Computed values

When a neutral Ni-on-Rh antisite (site 2 of 3) in Rh3NiAl6 in P3m1 (30-atom cell, from the pure elements) is calculated with PBEsol, the E_form is 0.50 eV.

When CZTS in Pmn21 is calculated with HSE06, the lattice parameter along the a axis is 7.657 Å, the lattice parameter b is 6.673 Å and the c-axis lattice parameter is 6.335 Å.

We ran HISS+SOC on the BeGeN2(010) surface in Pna21 (14.8-Å-thick slab) and found that its electron affinity is 2.67 eV.

When FeMn2 in C2/m is calculated with PBEsol, the lattice parameter along the a axis is 8.906 Å, the lattice parameter b is 2.438 Å, the c-axis lattice parameter is 5.768 Å, the density ρ is 9.056 g/cm3, the mean nearest-neighbour (NN) spacing is 2.383 Å and the angle between the a and c axes of the conventional cell is 104.0 degrees.

When a free-standing 2D crystal of Pb2CaO2Cl2 in C2/m (2-layer stack) is calculated with vdW-DF3-opt2, the calculated band-gap energy is 2.68 eV.

We ran r2SCAN on Fe6MgGe6 in P6/mmm and found that its lattice parameter along the a axis is 5.049 Å and its c-axis lattice parameter is 8.182 Å. When it is measured, a = 5.067, c = 8.047 Å.

We ran MACE-MPA-0 (machine-learned potential) on CuNi3Pt12 in P4/mmm and found that its formation energy per atom is -0.07 eV atom⁻¹.

We ran r2SCAN on the (110) surface of TiMo3 in Fm-3m (11.0 Å film) and found that its E_surf is 2.71 J/m2.

We ran HSE12s on the PtCuF6(10-10) surface in R-3 (7.2-Å-thick slab) and found that its magnetization M is 0.23 μ_B/atom.

We ran HSE06 on Al4GaInN2P4 in Cm and found that its Voigt–Reuss–Hill shear modulus is 59.07 GPa, its modulus of elasticity (Hill average) is 149.9 GPa, its enthalpy of mixing ΔH_mix from the Imm2 end members InAl2NP2 and GaAl2NP2 is 0.667 meV per atom, its isotropic Poisson ratio (VRH) is 0.269, its empirical-model Hv is 8.919 GPa and its aggregate compressional wave velocity V_P is 7.280 km s⁻¹.

We ran r2SCAN+D3(BJ) on the Cu4PdY5(101) surface in P4/mmm (10.1-Å-thick slab) and found that its electron work function is 3.48 eV.

We ran r2SCAN+SOC on In2Al2P3Sb in Cm and found that its cell volume per atom is 24.9 Å3/atom.

We ran HISS on the (010) surface of Ba2CaTaO6 in C2/m (8.9 Å film) and found that its calculated band-gap energy is 0.00 eV.

When IrCoRh2Mn2Si2 in P-4m2 is calculated with r2SCAN, the magnetization M is 1.25 μ_B/atom.

When Si substituting for N (next to 4 In and 2 Sc) in YSc2In3N6 in Pmmm (1 in 24) is calculated with r2SCAN, the net spin magnetisation per cell is 1 Bohr magnetons and the maximum local spin moment is 0.340 Bohr magnetons.

When the (001) surface of SrMg2Rh in Cmcm (8.0 Å film) is calculated with HSE06, the calculated band-gap energy is 0.00 eV.

We ran LDA on In5AlAs3Sb3 in Amm2 (remark: doubtful: it includes the strain energy of another functional's geometry) and found that its formation energy per atom is -0.01 eV atom⁻¹.

When the Pd_Sn defect in ζ′-SnAu5 (1/4 substitution) is calculated with r2SCAN (remark: doubtful), the density of states N(E) averaged over approximately E_F ± 0.4 eV is 0.347 states/eV per atom.

When SnGe3Si3 in R3m is calculated with PBEsol, the lattice parameter along the a axis is 4.022 Å and the c-axis lattice parameter is 69.05 Å.

When the Nb_V defect in a sheet of VSe5 (1/6 substitution) is calculated with HSE06, the net spin magnetisation per cell is 3.928 Bohr magnetons and the maximum local spin moment is 1.419 Bohr magnetons.

We ran r2SCAN on the (101) surface of YMn2Ga4 in I4/mmm (8.0 Å film) and found that its E_surf is 0.98 J/m2.

We ran r2SCAN+SOC on La substituting for Y (next to 2 Al, 10 Y and 1 Zn) in Y8ZnAl2 in P-1 (1 in 24) (remark: doubtful: it includes the strain energy of another functional's geometry) and found that its ΔE_sub is 0.08 eV.

We ran r2SCAN+SOC on the neutral V_Y defect in AlCuPtY3Mg3 in P3 (27-atom host supercell, chemical potentials taken from the elemental phases) (remark: doubtful: it includes the strain energy of another functional's geometry) and found that its E_form is 3.09 eV.

When the Ru2NaKO6(001) surface in C2/c (3.4-Å-thick slab) is calculated with r2SCAN (remark: not the ground state; doubtful), the E_surf is 0.35 J/m2.

We ran SevenNet-0 (machine-learned potential) on the neutral Cu_Ru defect in CuRuO4 in Pnc2 (24-atom host supercell, chemical potentials taken from the elemental phases) and found that its E_form is 2.95 eV.

When Ga2Gd in P6/mmm is calculated with HSE12s, the density of states N(E) averaged over approximately E_F ± 0.2 eV is 0.341 states/eV per atom, the spin polarization near E_F is -9.47 % and the maximum local spin moment is 7.198 Bohr magnetons.

We ran r2SCAN+rVV10 on Zn2CuPdBa4 in P-6m2 and found that its cell volume per atom is 37.0 Å3/atom.

When the neutral V_Si defect in Co9B2Si4 in I-42m (30-atom host supercell, chemical potentials taken from the elemental phases) is calculated with r2SCAN, the E_form is 2.99 eV.

We ran r2SCAN on Cu2MgSiS2Se2 in Fmm2 and found that its hole conductivity effective mass (directional harmonic mean) is 0.574 m₀.

We ran LDA on Ca5Bi3O12 in P-62m and found that its density of states N(E) averaged over approximately E_F ± 0.4 eV is 0.157 states/eV per atom.

When the Sn_Al defect (next to 4 N) in Al5N4As in Cm (1/15 substitution) is calculated with PBEsol, the ΔE_sub is 4.14 eV.

When a neutral Se vacancy (site 2 of 3) in Pt4SSe3Te4 in Pm (24-atom cell, from the pure elements) is calculated with vdW-DF (remark: doubtful: it includes the strain energy of another functional's geometry), the E_form is 0.97 eV.